First-principles data

## Cs2TlIrCl6 (Fm-3m)
r²SCAN results
calculated minimum direct band gap: 2.126 eV

## L12 TaCo3
OFR2 results
average DOS within approximately ±0.2 eV of the Fermi level: 0.787 states/eV per atom
average band velocity magnitude at E_F: 2.843 10⁵ m/s

## Mg2NbPd3 (P4/mmm), +1% (100) biaxial strain
r²SCAN results
remark: without LO-TO splitting
highest phonon wavenumber at q = 0 (without LO–TO splitting): 282 cm^-1

## CsPbO6I (P312), at p = 5 GPa
CHGNet 0.3.0 (machine-learned potential) results
cell volume per atom: 17.7 Å3/atom

## CsNaOsO4 (I-4)
HSE results
calculated minimum direct band gap: 2.596 eV

## AlZn3 (R-3m), -1.5% (0001) biaxial strain
PET-OMat-S (machine-learned potential) results
strain energy: 0.620 meV/atom
direction-averaged in-plane stress σ_ip (positive for tension): -0.001 GPa

## Ga2Al2PSb2As (C2)
HSE results
calculated energy gap: 1.51 eV

## PtAu (R-3m)
GGA-PBEsol results
bulk elastic modulus: 230 GPa

## WIr (P4/mmm)
OFR2 results
average DOS within approximately ±0.2 eV of the Fermi level: 0.443 states/eV per atom
average band velocity magnitude at E_F: 7.652 10⁵ m/s

## Ga2Al2PN3 (R3m)
GGA-PBEsol results
average DOS within approximately ±0.2 eV of the Fermi level: 0.109 states/eV per atom

## InGa3P3As (R3m), -1% (0001) biaxial strain
CHGNet 0.3.0+D3(BJ) (machine-learned potential) results
cell volume per atom: 21.7 Å3/atom

## Bi2ZrO5 (Cmc2_1), at the lattice parameters of Bi2TiO5
HSE results
calculated minimum direct band gap: 3.803 eV

## silver aluminium sulfide (R-3m)
DFT-LDA results
calculated energy gap: 1.56 eV
experiment: AgAlS2 (chalcopyrite, I-42d): band gap 3.13 eV

## ScLu3Zr2 (P-62m)
r²SCAN+SOC results
formation enthalpy: 0.02 eV/atom

## O (Cmcm)
rVV10 results
calculated energy gap: 0.89 eV

## Cd3ZnS3Se (Pm)
GGA-PBEsol results
Debye temperature derived from elastic moduli: 228.8 K

## HfPdAgAl (F-43m)
SevenNet-0 (machine-learned potential) results
C11: 148.4 GPa
C12: 158.3 GPa
C44: 16.75 GPa

## GeClBr (Pnma)
HSE results
calculated minimum direct band gap: 3.645 eV

## Zn2ScGa3O8 (R-3m)
SevenNet-0 (machine-learned potential) results
C44: 53.71 GPa
Poisson's ratio ν_H in the Hill approximation: 0.326
speed of sound (longitudinal, polycrystalline): 6.606 km s⁻¹
shear sound speed (polycrystalline): 3.358 km s⁻¹
Debye temperature derived from elastic moduli: 501.1 K

## Li2In (I4/mmm)
GGA-PBEsol results
average DOS within approximately ±0.2 eV of the Fermi level: 0.253 states/eV per atom
average band velocity magnitude at E_F: 10.17 10⁵ m/s
unscreened plasma energy averaged over polarisation directions: 6.748 eV
Drude plasma frequency for light polarized in the basal plane: 7.883 eV
bare c-axis plasma frequency ω_p,c: 3.510 eV
mean ρ_0 × λ over crystal directions: 11.93 10⁻¹⁶ Ω m²

## Na2CaSnSTe3 (Cm), +2% (100) biaxial strain
rSCAN results
calculated energy gap: 1.26 eV

## Cd5SSe4 (R3m)
r²SCAN results
calculated energy gap: 1.05 eV

## Ba2HfSe4 (I4/mmm), +1.5% (001) biaxial strain, out-of-plane dimension fixed
r²SCAN results
remark: without LO-TO splitting
highest phonon wavenumber at q = 0 (without LO–TO splitting): 209 cm^-1

## TaNbCo6Al4 (I4/mmm)
r²SCAN+rVV10 results
cell volume per atom: 12.0 Å3/atom

## B2NP (P3m1), -1.5% (11-20) biaxial strain
PBEsol on HSE06 bands with spin–orbit coupling results
average hole mobility in the strained plane at 300 K: 710.6 cm²/(V s)

## HfTa2Cu (P4/mmm)
PET-OMat-S (machine-learned potential) results
highest Γ-point phonon frequency of the simulation cell: 180.7 cm^-1

## Ga4B3As7 (R3m)
PET-OMAD-S (machine-learned potential) results
bulk elastic modulus: 84 GPa

## Cs2HgCl (Cmcm)
HSE results
calculated energy gap: 0.00 eV

## BaCaMo2N2 (P-4m2)
r²SCAN results
ρ: 5.770 g/cc
average nearest-neighbour interatomic distance: 2.252 Å
lattice parameter a: 3.940 Å
lattice parameter c: 7.367 Å
⟨d⟩ from the Mo site to its 2 NNs: 2.028 Å

## B2 nickel monoaluminide (Pm-3m), +2% strain applied along the [110] axis
r²SCAN results
minimum optical phonon frequency ω_min at the Γ point (imaginary modes negative): 290.1 cm^-1

## V2In (I4/mmm)
GGA-PBEsol results
calculated energy gap: 0.00 eV

## chalcopyrite silver aluminium selenide
r²SCAN results
cell volume per atom: 24.6 Å3/atom
experiment: volume 23.83 Å³/atom (diffraction)